Computed values

According to BEEF-vdW, the (100) RaPo3 surface (space group P4/mbm) (12.3 Å slab) has a calculated E_gap of 0.69 eV.
According to HSE06+D3(BJ), Hf3Ti2S5Se5 (space group Cm) has a calculated E_gap of 0.69 eV.
According to HISS, Ta2Nb2CN (space group P3m1) has a calculated E_gap of 0.00 eV.
At the HSE06 level, CdZnSSe (space group Pm) shows a calculated E_gap of 2.02 eV. Measurements on Cd0.5Zn0.5S0.5Se0.5 (wurtzite, P63mc) find a band gap of 2.43 eV (film, 300 K, optical transmission).
According to r²SCAN, the (10-10) CaY2Ag6 surface (space group P6/mmm) (14.0 Å slab) has a calculated E_gap of 0.00 eV.
At the r²SCAN level, a slab cut parallel to the (10-11) plane of BaFe2H6 (~9 Å thick, indexed on the ordered crystal's axes, outermost H replaced by Cl) shows a calculated E_gap of 0.00 eV.
At the HISS level, the (100) Cd3Zn2S2Te3 surface (space group Imm2) (4.3 Å slab) shows a calculated E_gap of 2.48 eV.
According to HSE06, the (010) YB2C surface (space group Pbam) (3.4 Å slab) has a calculated E_gap of 0.00 eV.